MS-B86bl gives ScSnIO6 (space group P312) a formation energy of -1.37 eV/atom. HSE03 predicts that Zr3MoC4 (space group R-3m) has a calculated band gap of 0.00 eV. PBEsol gives Mo3Cr2C2N3 (space group I4mm) a formation energy of -0.21 eV/atom. PBEsol gives TaMoIr2Co4 (space group Cmmm) (ε_[001] = -1.5%, uniaxial) a lattice constant a of 7.311 Å, a lattice constant b of 7.452 Å, a lattice constant c of 3.644 Å, a density of 15.00 g/cm³, a mean distance to the nearest neighbour of 2.573 Å and a shortest distance from Co to its first shell of neighbours of 2.562 Å. rVV10 predicts that IrF2I2 (space group Cmmm) (remark: doubtful: it relaxed to a cell whose proportions differ from the given one's by over 8%) has a bulk modulus of 43 GPa. AM05 gives UCuAs2 (space group P4/nmm) a magnetic moment of 0.52 μB/atom. As measured, it has a net moment of 0.318 μB/atom (by magnetic measurements, on a single crystal). SevenNet-0 (machine-learned potential) gives MnFe5CoGe (space group P2/m) (ordered P2/m structure with 29% unlike-atom pairs) a formation energy of -0.10 eV/atom. PBEsol gives AgCNS (space group C2/c) (under biaxial strain of -1.5% in the (100) plane) (remark: doubtful: it relaxed to a cell whose proportions differ from the given one's by over 8%) a calculated band gap of 2.25 eV. In the lab, AgCNS (C2/c) shows a band gap of 3.4 eV (powder, nanostructure, diffuse reflectance). HSE06 gives KCdFBrCl (space group P1) a calculated band gap of 4.79 eV. TASK predicts that Ge2Si3 (space group Imma) (+2% biaxial strain in the (010) plane) has a calculated band gap of 0.80 eV. PBEsol+DMFT predicts that Ni2AuIn4 (space group R-3m) has a largest lasting moment of a d shell in the paramagnet of 0.039 μB, a largest instantaneous moment of a d shell of 0.949 μB and a mass enhancement of the quasiparticles of 1.141. r2SCAN+SOC predicts that GdAu2Li (space group Fm-3m) has a density of states within about 0.2 eV of the Fermi level of 0.560 states/eV per atom, a largest spin moment on one atom of 6.858 μB and a largest orbital moment on one atom, in size of 0.008 μB.